Compound	Space group	Case	Method	Remark	Result	expt.
Ga5NP3As	Imm2, no. 44	(100) surface plane, 7.5 Å slab	r²SCAN0	-	electron affinity (EA) 3.8 eV	-
SnGeSi2O8	P1, no. 1	-	PBE	-	ΔE_mix vs. P21 GeSiO4 and P21 SnSiO4 -0.692 meV/atom	-
Ga3SeS2	C2/m, no. 12	two-dimensional structure, 1L	r²SCAN+rVV10	-	electron affinity (EA) 3.5 eV	-
rock salt NbC	-	(001) surface plane, 17.7 Å slab	PBE	-	density of states N(E) averaged over approximately EF ± 0.2 eV 0.374 states/eV per atom	-
LiBSe2	P3m1	(11-20) surface, 3.5 Å film	PBE	-	electron affinity (EA) 3.3 eV	-
O'3-NaNiO2	-	neutral Ni-on-Na antisite, supercell of 36 atoms	PBEsol	doubtful	density of states N(E) averaged over approximately EF ± 0.4 eV 0.397 states/eV per atom; spin polarization around the Fermi energy 53.68 %; net spin magnetization integrated over the cell 6.194 μ_B; largest atomic spin magnetic moment 0.854 μ_B	-
Ca2NBr	R-3m	(11-20) surface, 5.5 Å film	PBEsol	-	average nearest-neighbour interatomic distance 2.450 angstrom; vertical distance between the film's topmost and bottommost nuclei 4.285 angstrom; shortest interatomic distance d_min 2.178 angstrom	-
ZnCl2	Pna21	(100) surface, 12.8 Å film	PBEsol	-	electron affinity (EA) 3.9 eV	-
chalcopyrite ZnGeAs2	I-42d	-	r²SCAN	-	mean atomic volume 23 A^3/atom	volume 22.40 Å³/atom (diffraction)
CdHgSSe	R3m	Au substituting for Cd, 1 in 7	PET-OMat-S+D3(BJ) (machine-learned potential)	-	substitutional energy 1.9 eV	-
SnCuO2	P4mm	sheet, 3 layers	PBEsol	doubtful: it includes the strain energy of another functional's geometry	cleavage energy Ecl 0.1 J m⁻²	-
PdNi	R-3m, no. 166	substitutional Zn impurity at the Ni site, substituted fraction x = 1/16	PET-OMat-S (machine-learned potential)	-	substitutional energy -1.0 eV	-
BiSbSe2Te	P2/m	sheet, 1 layer	PBE+D3(BJ)	-	computed Eg^dir 1.195 eV	bulk BiSbSe2Te (tetradymite solid solution, R-3m): band gap 0.3 eV (77 K, scanning tunneling spectroscopy)
orthorhombic Bi2S3	-	two-dimensional structure, 2L	HSE06@PBE	-	ionization energy 5.9 eV	-
HfZrGe2S2	P4mm	neutral Hf vacancy, 24-atom cell, from the pure elements	PBEsol	doubtful: it includes the strain energy of another functional's geometry	E_form 3.3 eV	-
NbV	-	slab cut parallel to the (100) plane, ≈8 Å thick, V → Cr substitution at the outermost V sites	LDA	-	density of states N(E) averaged over approximately EF ± 0.2 eV 1.204 states/eV per atom; spin polarization around the Fermi energy 19.68 %; largest atomic spin magnetic moment 1.683 μ_B	-